First-principles data

Calculations on tetragonal Na2CsSbSe4 (I-42m) (ε_[100] = +0.8%, uniaxial) with HSE06 yield a calculated bandgap energy of 2.73 eV.
With LDA, we obtain for Ti2W3Ni (C2) a calculated bandgap energy of 0.00 eV.
When unstrained Cu2ZnGeS4 (wurtz-stannite, Pmn21) is measured, the band gap is 2.25 eV (direct). Calculations on orthorhombic CZGS (Ama2) ((100) biaxial strain, ε = -0.75%) with HSE06 yield a calculated bandgap energy of 0.00 eV.
With LDA, we obtain for cubic Cu4CoNb (F-43m) ((001) biaxial strain, ε = -3%) a calculated bandgap energy of 0.00 eV.
With DD-r2SCANH, we obtain for CsBiF4 (C2) a calculated bandgap energy of 8.31 eV.
With HSEsol, we obtain for tetragonal AlAuSe2 (I-42d) a calculated bandgap energy of 1.00 eV.
Calculations on C24H20O4 (P21/c) (at 4 GPa) with optB88-vdW yield a calculated bandgap energy of 0.20 eV.
With HSE06, we obtain for La6GaPb2 (Amm2) a calculated bandgap energy of 0.00 eV.
With HSE06, we obtain for V4Pd (Fmmm) (at 8 GPa) a calculated bandgap energy of 0.00 eV.
With HISS, we obtain for rhombohedral FeLa2LiO6 (R-3) (ε_[0001] = +1.5%, uniaxial) (remark: not the ground state) a calculated bandgap energy of 3.06 eV.
Calculations on rhombohedral SnGeGa4Se8 (R3m) with AM05 yield a calculated bandgap energy of 0.00 eV.
Calculations on ZrTiSe3Te (Cm) with r2SCAN-L yield a calculated bandgap energy of 0.00 eV.
Calculations on hexagonal Ir3Ca5S12 (P-62m) (ε_[1-100] = +1.6%, uniaxial) with HSE06 yield a calculated bandgap energy of 0.00 eV.
With PBEsol, we obtain for tetragonal Ga4ZnLiCo6 (I4/mmm) ((100) biaxial strain, ε = +1%) a calculated bandgap energy of 0.00 eV.
With LC-ωPBE, we obtain for triclinic C3H7NO2 (P-1) (under 1 GPa) a calculated bandgap energy of 13.34 eV.
With HSE06, we obtain for tetragonal In2NaAgSe4 (I-42m) a calculated bandgap energy of 1.39 eV.
Calculations on Ti2Au2AlGa (P-4m2) with HSEsol+SOC yield a calculated bandgap energy of 1.01 eV.
Calculations on cubic Au2Se (Pn-3m) with PBEsol (remark: doubtful) yield a calculated bandgap energy of 1.75 eV.
With r²SCAN, we obtain for orthorhombic SnZn2SSe2 (Imm2) a calculated bandgap energy of 0.00 eV.
With RS-DDH, we obtain for C13H10N4Te5 (C2) a calculated bandgap energy of 2.37 eV.
Experimentally, unstrained Cu (Fm-3m) has a band gap of 0 eV (a metal, no gap). Calculations on fcc copper (ε_[001] = -1.5%, uniaxial) with r²SCAN yield a calculated bandgap energy of 0.00 eV.
Calculations on orthorhombic CaLaGeSn (Amm2) with HSE06 yield a calculated bandgap energy of 0.00 eV.
In experiments on Ni3Al (Pm-3m), the band gap is 0 eV (Cu3Au type, a metal, no gap). Calculations on γ′-trinickel aluminide with LDA yield a calculated bandgap energy of 0.00 eV.
With TM, we obtain for NaSnF2I (P21/m) a calculated bandgap energy of 2.85 eV.